DFT results

When Cs2Rb2BeAsP (R3m) is calculated with r²SCAN, the static relative permittivity is 8.
We ran HISS on Sn3PdSr (Fmm2) and found that its density of states within about 0.4 eV of the Fermi energy is 0.267 states/eV per atom.
When 2H-WSe2 (P6_3/mmc) (+1% uniaxial strain parallel to [11-20]) is calculated with MACE-MPA-0+D3(BJ) (machine-learned potential), the mean atomic volume is 21 Å³ per atom. In the lab, unstrained WSe2 (P63/mmc) shows a volume of 20.15 Å³/atom (diffraction).
We ran revM11 on cooperite (PtS) (+1.5% [001]/[100] shear strain) and found that its computed band gap is 6.6 eV. When unstrained PtS (P42/mmc) is measured, the optical gap is 0.8 eV (298 K).
We ran rVV10 on MoN2F4 (P-1) and found that its largest local spin magnetic moment μ_spin is 1.197 μB.
When Au2CuAg (Pmm2) is calculated with r2SCAN+rVV10, the density of states within about 0.2 eV of the Fermi energy is 0.276 states/eV per atom and the mean Fermi velocity ⟨vF⟩ is 10.96 10⁵ m/s.
When Sc3PdNi2 (P4/mmm) is calculated with PBEsol+DMFT, the largest long-lived d-shell local moment in the paramagnetic state is 0.062 μB, the maximum short-time (τ = 0) d-shell moment is 1.009 μB and the mass enhancement m*/m is 1.116.
We ran PET-OMAD-S (machine-learned potential) on WAu3 (Pmmm) and found that its lowest q = 0 optical phonon frequency ν_opt (minus sign if imaginary) is 58.80 cm^-1.
When PtRhRuV (Pmmm) is calculated with r²SCAN, the density of states within about 0.2 eV of the Fermi energy is 0.535 states/eV per atom, the mean Fermi velocity ⟨vF⟩ is 5.016 10⁵ m/s, the orientationally averaged unscreened plasma frequency is 5.494 eV and the direction-averaged resistivity scaling figure of merit (ρ0λ) is 10.05 10⁻¹⁶ Ω m².
When PdRb2F5 (P4/mmm) (-2.4% biaxial strain parallel to (100)) is calculated with PBEsol, the strain energy is 6.039 meV/atom and the ⟨σ∥⟩ (tension positive) is -2.212 GPa.
When rock-salt CdS (Fm-3m) is calculated with r²SCAN, the mean atomic volume is 20 Å³ per atom. When CdS (F-43m) is measured, the volume is 24.81 Å³/atom (diffraction).
We ran WC on ZrSi2 (Cmcm) (-1.5% uniaxial strain parallel to [100]) and found that its density of states within about 0.2 eV of the Fermi energy is 0.248 states/eV per atom.
When Pb3Sn2Se5 (Immm) is calculated with HSE06, the computed band gap is 0.3 eV.
When La2Cu2GeGa (P-6m2) is calculated with PET-OMat-S (machine-learned potential), the bulk modulus B is 65 GPa.
We ran r²SCAN on Ni2LuP2 (P-3m1) and found that its ρ(300 K) is 25 μΩ·cm.
We ran HISS on Ga3CuAs2Te2 (P-4m2) (+1% biaxial strain parallel to (110)) and found that its mean atomic volume is 25 Å³ per atom.